VMo2Cr in P4/nmm, no spin by r2SCAN meta-GGA => mean atomic volume 14 Å3/atom
α-Bi$_2$Mo$_3$O$_{12}$ by r2SCAN+rVV10 => ΔE$_f$ -1.9 eV atom⁻¹
tetragonal Ag$_2$Se in P4$_2$/m, treated as non-magnetic by HSE06 hybrid DFT => mean atomic volume 27 Å3/atom; vs experimental value: Ag2Se (P212121): volume = 19.86 Å³/atom (290 K, diffraction)
BiAsS3 in P1 by r2SCAN+rVV10 => mean atomic volume 25 Å3/atom
Ag2HfIrO5 in P1 by r2SCAN meta-GGA (remark: the magnetic order is undecided) => magnetic moment per atom 0.0 Bohr magnetons per atom
orthorhombic NaZnAl$_2$N$_3$ in Pmn2$_1$ by r2SCAN meta-GGA => ΔE$_f$ -0.9 eV atom⁻¹
Al4Si4C7 in R-3m by RPA on RPBE's orbitals, for r2SCAN's lowest face => RPA surface energy 1.07 J m⁻²
rhombohedral MgZnTc$_2$O$_6$ in R3 by r2SCAN meta-GGA => maximum local moment m$_{max}$ 1.59 μB, magnetization 0.00 T, energy of the lowest non-ferromagnetic order relative to the ferromagnetic state -140 meV per magnetic atom
monoclinic Cu$_2$Hg$_2$SnSe$_5$ in P2$_1$ by r2SCAN+rVV10 => ΔE$_f$ -0.3 eV atom⁻¹
CoPd5CuGaS2 in I-4m2, double counting: fixed, bands: pbesol, kelvin: 600 by PBEsol+DMFT at 600 K with a fixed double counting, paramagnetic => PM-state E$_{gap}$ (DMFT) 0.0 eV, mass enhancement m*/m from DFT+DMFT 2.43, γ$_{DMFT}$ per f.u. 37.5 mJ/(mol K²), largest long-lived local moment of the paramagnet along a single axis from dynamical mean-field theory 1.29 μB, max. local √⟨m_z²⟩ (DMFT) 1.75 μB
monoclinic Sc$_3$Se$_3$S in Cm by r2SCAN+rVV10 => mean atomic volume 22 Å3/atom
Co4NiRh in P-6, (0001) surface by r2SCAN meta-GGA => surface formation energy 2.2 J m⁻²
triclinic SrY$_2$BiSe$_6$ in P1 by r2SCAN meta-GGA => crystallographic density D$_x$ 5.08 g/cm^3, energy relative to competing phases 27 meV per atom, cohesive energy of the solid 4.42 eV atom⁻¹
monoclinic NbMn$_3$Os in P2$_1$ by r2SCAN meta-GGA => ΔE$_f$ 0.0 eV atom⁻¹
TlFeI3 in Pnma by r2SCAN+U+rVV10 => ΔE$_f$ -0.6 eV atom⁻¹
orthorhombic LiFeAsO$_4$ in Fdd2 by r2SCAN+U => ΔE$_f$ -1.7 eV atom⁻¹
SrI2 in P-3m1 by diffusion Monte Carlo on cohesion (with LDA's fixed nodes, against r2SCAN+rVV10) => change in cohesive energy on going from DFT to diffusion QMC -0.09 eV atom⁻¹
MoBO3 in R-3c by r2SCAN+U => maximum local moment m$_{max}$ 1.82 μB, magnetization 0.00 T, energy of the lowest non-ferromagnetic order relative to the ferromagnetic state -8.9 meV per magnetic atom
cubic MnO in Pa$\bar{3}$ by r2SCAN+U => modulus of rigidity 37 GPa, Young's modulus 101 GPa; vs experimental value: MnO (cubic, Fm-3m): Young's modulus = 173 GPa (polycrystal, 293 K, isotropic average from single-crystal data); MnO (manganosite, Fm-3m): shear modulus = 68.3 GPa (298 K)
cubic Sr$_3$YFe$_4$Sn$_{12}$ in Pm$\bar{3}$n by r2SCAN meta-GGA => ΔE$_f$ -0.2 eV atom⁻¹
hexagonal CuFeSc$_2$O$_5$ in P6$_3$/mmc by r2SCAN+U => calculated min. direct gap 1.44 eV
monoclinic InMoO$_4$(O$_2$) in C2/c by r2SCAN+rVV10 => mean atomic volume 17 Å3/atom
(10$\bar{1}$0)-oriented trigonal CaCo$_2$N$_2$ surface in P$\bar{3}$m1 by r2SCAN meta-GGA => surface formation energy 0.6 J m⁻²
Co2IrB in Pnma by a learned potential, on a structure that the potential relaxed and DFT didn't => volume after relaxation with a machine-learning interatomic potential instead of DFT 10.25 Å3/atom, ΔE$_f$ with both energy and relaxation from an ML potential instead of DFT -0.149 eV atom⁻¹, MLP-predicted formation energy with respect to competing phases for a structure relaxed by the MLP only, without DFT 35 meV per atom